compound	space group	case	method	remark	conduction band minimum below the vacuum level [eV]	experimental value
IrPTe	Pbca	(001) surface, 6.1 Å film	DFT-LDA	-	4.36	-
Ag2ClBr	Fmm2	(110) surface, 8.1 Å film	TASK	-	2.52	-
ordered AlP₀.₅As₀.₅	Pmn2₁	(100) facet, 7.9 Å film	DFT (PBEsol)	-	4.00	-
ScInZnSe₃	Cmcm	(110) facet, 11.2 Å film	HSE06 hybrid DFT	-	3.22	-
NbMo₂Se₆	-	freestanding sheet	HISS	-	5.27	-
ordered In₀.₇₅Ga₀.₂₅Se₀.₇₅S₀.₂₅	Pmc2₁	freestanding sheet, 2 layers	HISS	doubtful	4.26	-
ordered Mg₀.₅Cd₀.₅Se₀.₅Te₀.₅	R3m	(11-20) facet, 8.8 Å film	r2SCAN meta-GGA	-	3.50	-
Pb3S2Br2	C2/m	(110) surface, 8.0 Å film	MS-PBEl	-	3.20	-
ordered Sc₀.₅Ga₀.₅N	R-3m	(10-10) facet, 5.4 Å film	HSE06 hybrid DFT	-	2.14	-
LuScS₂Br₂	-	Lu(Sc)× center in a sheet, 36-atom cell	r2SCAN+D3(BJ)	doubtful	4.34	-
NaAgC₂	P4/mmm	(110) facet, 13.1 Å film	PBEsol+D3	-	3.84	-
Li₄SeO₅	C2/c	(001) facet, 7.8 Å film	DFT-LDA	-	2.76	-
Li₂TeCl₆	P-31m	freestanding sheet, 1 layer	HISS+SOC	-	4.28	-
Pb₃Zn₂S₅	C2/m	(010) facet, 8.2 Å film	rev-vdW-DF2	-	3.68	-
In2HfO5	Cmcm	(001) surface, 16.1 Å film	MVS	-	2.89	-
MgZn3S4	Cm	(010) surface, 5.8 Å film	r2SCAN meta-GGA	-	3.03	-
Sr2LuNbO6	P21/c	(010) surface, 11.6 Å film	r2SCAN meta-GGA	-	2.44	-
Al3PAs2	P63mc	(10-10) surface, 3.4 Å film	r2SCAN+D3(BJ)	-	2.97	-
TlGaSe₂	I4/mcm	(100) facet, 4.0 Å film	DFT (PBEsol)	-	4.62	-
orthorhombic BaVS₃	-	(110) facet, 23.0 Å film	HISS	doubtful	4.07	-
CaTlTeI	-	freestanding sheet	DFT-LDA	doubtful	3.96	-
orthorhombic GeS	Pnma	sheet, 2 layers	MS2	-	3.50	GeS (Pnma): electron affinity = 4.11 eV (photoemission ionisation energy minus band gap)
KAs	P2₁2₁2₁	(001) facet, 17.3 Å film	r2SCAN meta-GGA	-	0.84	-
CuNbO3	P-1	(010) surface, 18.0 Å film	DFT (PBEsol)	-	4.31	-